First-principles data

- CoCdZn2O4 [Pm]: PBE net magnetic moment 0.38 μB/atom
- TaVO5 [Cmmm]: r2SCAN+rVV10 density of states within about 0.4 eV of the Fermi level 0.103 states/eV per atom
- Zr$_4$Cr$_3$N$_7$ [C2/m], uniaxial strain ε = -1% along [100]: LDA net magnetic moment 0.52 μB/atom
- Zn$_2$SeTe [P$\bar{4}$m2]: PET-OMAD-S (machine-learned potential) bulk modulus 55 GPa
- Al$_2$GaAs$_3$ [I$\bar{4}$m2]: LDA lattice constant a 3.987 Å, lattice constant c 16.88 Å, density 4.312 g/cm³, mean distance to the nearest neighbour 2.438 Å, shortest distance from Al to its first shell of neighbours 2.437 Å, longest distance from Al to its first shell of neighbours 2.441 Å
- Li$_2$AgP [P6$_3$/mmc], under an applied pressure of 4.5 GPa: PBE density of states within about 0.2 eV of the Fermi level 0.074 states/eV per atom
- Cd$_2$SSe [P$\bar{4}$m2]: MACE-MPA-0 (machine-learned potential) volume 28.2 Å³/atom
- MoSiC$_2$ [P6$_3$mc]: PBE volume 11.8 Å³/atom
- La2GaAlO6 [C2/m], +0.5% biaxial strain in the (001) plane: LDA mean electron effective mass 0.67 m_e
- Hf$_3$Se$_5$Te, sheet, uniaxially strained by +1.6% along a shortest lattice vector: PBE ionization energy 5.33 eV
- TiGeO$_4$ [Cmmm], -2% isotropic strain within the (100) plane: PBE lowest optical phonon at the zone centre (negative if imaginary) 49.54 cm⁻¹, mean electronic relative permittivity 5.881
- HfZrSiGe [Pm]: r2SCAN lattice constant a 5.320 Å, lattice constant b 3.783 Å, lattice constant c 7.547 Å, density 8.646 g/cm³, mean distance to the nearest neighbour 2.613 Å, β of the conventional cell 110.5 °
- BaMg2P2 [P-3m1]: PBEsol density 3.362 g/cm³, mean distance to the nearest neighbour 2.745 Å, lattice constant a 4.341 Å, lattice constant c 7.501 Å, mean distance from the Mg site to its 4 nearest neighbours 2.623 Å; vs measured: a = 4.367 Å (powder, Guinier X-ray diffraction)
- Hf2TiTaO8 [P2], on the lattice of Hf2TiVO8: PBEsol net magnetic moment 0.05 μB/atom
- CaFCl [P4/nmm], using the SrFCl cell parameters: HSEsol calculated band gap 6.38 eV
- CsKBr$_2$ [P$\bar{3}$m1], -0.75% isotropic strain within the (0001) plane: PBEsol lattice constant a 4.689 Å, lattice constant c 8.443 Å, density 3.427 g/cm³, mean distance to the nearest neighbour 3.376 Å, shortest distance from K to its first shell of neighbours 3.315 Å, longest distance from K to its first shell of neighbours 3.315 Å
- TiSiO$_4$ [P$\bar{3}$m1]: r2SCAN mean electron effective mass 1.29 m_e
- Sr$_2$AsNbTe$_6$ [P$\bar{3}$m1]: PBEsol formation energy -0.57 eV/atom
- BiCoS$_3$ [P4mm], uniaxial strain ε = -2% along [001]: PBEsol lattice constant a 4.100 Å, density 6.244 g/cm³, mean distance to the nearest neighbour 2.294 Å, shortest distance from Bi to its first shell of neighbours 2.799 Å, longest distance from Bi to its first shell of neighbours 3.050 Å, mean transverse strain 0.964 %
- fluorite CdF$_2$ [Fm$\bar{3}$m]: PBE volume 13.8 Å³/atom; vs measured: volume 13.03 Å³/atom (diffraction)
- MgSiNSb [P3m1], +2% strain along the [0001] axis, no transverse cell relaxation: SevenNet-0+D3(BJ) (machine-learned potential) (remark: doubtful: it relaxed to a cell whose proportions differ from the given one's by over 8%) lowest optical phonon at the zone centre (negative if imaginary) 92.70 cm⁻¹
- α-Sr2VO4 [I4/mmm], -1.5% biaxial strain in the (110) plane: SCAN density of states within about 0.2 eV of the Fermi level 0.292 states/eV per atom, spin polarisation near the Fermi level 95.87 %, largest spin moment on one atom 0.980 μB
- Cs$_2$LiPb$_3$I$_9$ [P$\bar{3}$m1]: HSE06 calculated smallest direct gap 2.013 eV
- AlAgPtRu<sub>2</sub> [No. 107], uniaxial strain ε = +4.5% along [110]: MS2 (remark: doubtful) energy relative to the unstrained cell 16.32 meV/atom
- Ga$_5$P$_4$As [Imm2], using the Al$_5$P$_4$As cell parameters: PBE calculated smallest direct gap 1.223 eV; vs measured: GaP0.8As0.2 (alloy, F-43m): smallest direct gap 2.44 eV (polycrystal, 1e+17 carriers per cm³, 300 K, electroreflectance)
- Pt3CoAl4 [R3]: PBEsol volume 13.8 Å³/atom
- AlB3N4 [C2/m]: LDA (remark: doubtful: it includes the strain energy of another functional's geometry) formation energy -1.21 eV/atom
- Li$_2$CoCl$_4$ [Cmmm], uniaxial strain ε = +1.6% along [100]: PBEsol (remark: without LO-TO splitting) highest zone-center phonon frequency 335 cm-1
- InGa$_3$Al$_2$N$_6$ [P3m1]: PBEsol volume 11.7 Å³/atom
- hexagonal-diamond Ge [P6$_3$/mmc], +2.4% biaxial strain parallel to (0001), zero out-of-plane strain: PET-MAD-S 1.6 (machine-learned potential) energy relative to the unstrained cell 11.80 meV/atom, mean in-plane stress, positive in tension 3.238 GPa
- HfTi$_2$VO$_8$ [Pmmm], [010], [001] shear strain component = +1.8%: HSE06 largest spin moment on one atom 0.863 μB
- Ca3H2I4 [I4/mmm], at 1.5 GPa: PET-MAD-S 1.6 (machine-learned potential) volume 35.6 Å³/atom